DFT results

Task: estimate the PBE result for ordered Sn0.2Si0.3Ge0.5 (R3m) (-1.5% (11-20) biaxial strain).
Answer: volume 24.4 Å³/atom

Q: What does EAM (force field) give for Ag3Al5 (P4/mmm) (+1% (001) biaxial strain)?
A: The volume is 16.8 Å³/atom.

Task: estimate the PBEsol result for GaO3Sc (R-3).
Answer: volume 10.6 Å³/atom

Q: What does PBEsol give for ordered GaP0.4As0.6 (R3m)?
A: The lattice constant a is 3.939 Å, the lattice constant c is 48.24 Å, the density is 4.883 g/cm³, the mean distance to the nearest neighbour is 2.395 Å, the shortest distance from As to its first shell of neighbours is 2.426 Å and the longest distance from As to its first shell of neighbours is 2.450 Å.

Task: estimate the RPBE result for ordered Cd0.5Zn0.5S0.75Se0.25 (P3m1).
Answer: bulk modulus 50 GPa

Task: estimate the SCAN result for Al3N7Sc4 (R3m).
Answer: hole mass (harmonic mean over directions) 0.455 m_e

Q: What does PW91 give for ordered Sr0.5Ca0.5ZrO3 (P4/mmm)?
A: The mean electron effective mass is 0.51 m_e.

Task: estimate the LDA (VWN) result for MoWZr (Imma) (-0.5% (001) biaxial strain).
Answer: density of states within about 0.2 eV of the Fermi level 0.508 states/eV per atom

Q: What does GLLB-SC give for CaF2 (Fm-3m)?
A: The hole mass (harmonic mean over directions) is 2.504 m_e.

Task: estimate the PBEsol result for a sheet of CuSnO2 (+1.5% biaxial strain in its plane) (remark: doubtful: the average over energy may be far from the value at the Fermi level itself, and can even change the other way).
Answer: density of states within about 0.2 eV of the Fermi level 0.320 states/eV per atom

As measured, AsLiMn (P4/nmm) has an ordered moment of 3.72 μB (for Mn, at 1.6 K, by neutron diffraction, on a powder).
Task: estimate the PBE result for AsLiMn (P4/nmm) (+1% (001) biaxial strain).
Answer: largest spin moment on one atom 3.967 μB

Q: What does LDA give for Cl6TeTl2 (Fm-3m) (ε_[001] = -1%, uniaxial)?
A: The density is 5.393 g/cm³, the mean distance to the nearest neighbour is 2.720 Å, the shortest distance from Te to its first shell of neighbours is 2.512 Å, the longest distance from Te to its first shell of neighbours is 2.518 Å and the mean transverse strain is 0.367 %.